{"compound": "LaScO3", "space_group": "P3m1", "system": "at 2 GPa", "method": "revPBE", "calculated smallest direct gap [eV]": 3.820, "measured": "LaScO3 (Pnma) at ambient pressure: band gap = 6.0 eV (onset of optical conductivity)"}
{"compound": "monoclinic Sc2In2AlGaN6", "space_group": "Cm", "method": "DFT (LDA)", "calculated smallest direct gap [eV]": 1.622}
{"compound": "cubic WO3", "space_group": "Pm-3m", "system": "uniaxially strained by +1.5% along [111]", "method": "GW (G0W0@PBE)", "calculated smallest direct gap [eV]": 1.961, "measured": "unstrained WO3 (P21/c): smallest direct gap = 3.5 eV (direct optical gap, photoelectrochemical)"}
{"compound": "trigonal HfZrS2Se2", "space_group": "P-3m1", "system": "under biaxial strain of +2% in the (0001) plane", "method": "HSEsol", "calculated smallest direct gap [eV]": 1.797}
{"compound": "La4N2Se3", "space_group": "Pnnm", "system": "on the lattice of La4N2S3", "method": "hybrid DFT (HSE06)", "calculated smallest direct gap [eV]": 2.255}
{"compound": "WSSe", "system": "2D slab, +0.8% equibiaxial in-plane strain", "method": "PBE0@PBE", "calculated smallest direct gap [eV]": 2.879}
{"compound": "orthorhombic InGaAlAs3", "space_group": "Imm2", "method": "WC", "calculated smallest direct gap [eV]": 0.402}
{"compound": "tetragonal Pb2ZrTiO6", "space_group": "P4mm", "system": "under biaxial strain of -2% in the (100) plane", "method": "DFT (PBEsol)", "calculated smallest direct gap [eV]": 2.524}
{"compound": "Na4PbO4", "space_group": "P-1", "method": "DFT (PBEsol)", "calculated smallest direct gap [eV]": 1.365}
{"compound": "orthorhombic BaSrZr2O6", "space_group": "Amm2", "system": "+1.12% [100]/[010] shear strain", "method": "DFT (PBE)", "calculated smallest direct gap [eV]": 3.556}
{"compound": "rhombohedral ScIn3O6", "space_group": "R3", "system": "under biaxial strain of +1.5% in the (0001) plane", "method": "GLLB-SC", "calculated smallest direct gap [eV]": 4.203}
{"compound": "ZrSSe", "system": "2D slab, -0.8% equibiaxial in-plane strain", "method": "WC+SOC", "calculated smallest direct gap [eV]": 1.059}
{"compound": "Sc5YN6", "space_group": "C2/m", "method": "r2SCAN+rVV10", "calculated smallest direct gap [eV]": 0.672}
{"compound": "rhombohedral Sb2STe2", "space_group": "R3m", "system": "+1% (0001) biaxial strain, out-of-plane dimension fixed", "method": "PW91", "calculated smallest direct gap [eV]": 0.473}
{"compound": "cubic Na2O", "space_group": "Fm-3m", "system": "uniaxially strained by -1.2% along [111]", "method": "GW (G0W0@PBE)", "calculated smallest direct gap [eV]": 3.488}
{"compound": "monoclinic HfZrSnGeO8", "space_group": "Pm", "system": "uniaxially strained by -1.5% along [001]", "method": "HSE06@PBE", "calculated smallest direct gap [eV]": 3.894}
{"compound": "cubic HfSiO4", "space_group": "F-43m", "method": "HSE06@PBE", "calculated smallest direct gap [eV]": 6.377}
{"compound": "trigonal TiO2", "space_group": "P3221", "method": "r2SCANh", "calculated smallest direct gap [eV]": 4.823, "measured": "TiO2 (anatase, I41/amd): smallest direct gap = 3.5 eV"}
{"compound": "orthorhombic K2GeWF12", "space_group": "Cmmm", "method": "PBE0@PBE", "calculated smallest direct gap [eV]": 5.111}
{"compound": "trigonal PbSnBr6", "space_group": "P312", "method": "GW (G0W0@PBE)", "calculated smallest direct gap [eV]": 3.556}
{"compound": "orthorhombic SrMgH4", "space_group": "Cmc21", "system": "under 2 GPa", "method": "HSE06@PBE", "calculated smallest direct gap [eV]": 4.208}
{"compound": "rhombohedral GaSc3O6", "space_group": "R3", "system": "under biaxial strain of -2% in the (0001) plane", "method": "hybrid DFT (HSE06)", "calculated smallest direct gap [eV]": 6.378}
{"compound": "MoSeTe", "space_group": "P63mc", "system": "+0.5% biaxial strain in the (0001) plane", "method": "PBE+D2", "calculated smallest direct gap [eV]": 1.186}
{"compound": "zincblende ZnS", "space_group": "F-43m", "system": "under biaxial strain of -1.2% in the (001) plane", "method": "DFT (PBE)", "calculated smallest direct gap [eV]": 2.030, "measured": "unstrained ZnS (zinc blende, F-43m): band gap = 3.7 eV"}